DFT results

According to HSE06, a two-dimensional structure of MnSb$_{2}$F$_{12}$ in P$\bar{1}$ (layer number N = 1) has a calculated band gap of 4.6 eV.
At the HSE06 level, CdZnTe$_{2}$ in P$\bar{4}$m2 shows a calculated band gap of 1.9 eV.
At the HSE06@PBE level, the (11$\bar{2}$0) surface of AlInCTe in R3m (thickness t = 3.9 Å) shows a calculated band gap of 2.2 eV.
At the r2SCAN level, In$_{2}$AlSc$_{9}$N$_{12}$ in C2/m shows a calculated band gap of 1.0 eV.
According to PBEsol, the (11-20) surface of Sn2GeSeTe2 in P3m1 (8.5 Å film) has a calculated band gap of 0.5 eV.
At the HSE06@PBE level, BiLiSeTe in Pmn2$_{1}$ shows a calculated band gap of 1.2 eV.
At the HSE06@PBE level, zinc blende ZnTe shows a calculated band gap of 2.1 eV. Experimentally, it has a band gap of 2.39 eV (2 K).
At the rVV10 level, BiSbS$_{3}$ in C2/m shows a calculated band gap of 0.6 eV.